When AlBN2 (P-4m2) is calculated with PBEsol, the static permittivity is 10.3.
When rock-salt MgO is calculated with PBEsol, the static permittivity is 10.0. As measured, MgO (Fm-3m) has a static permittivity of 9.65 (298 K, dielectric measurement).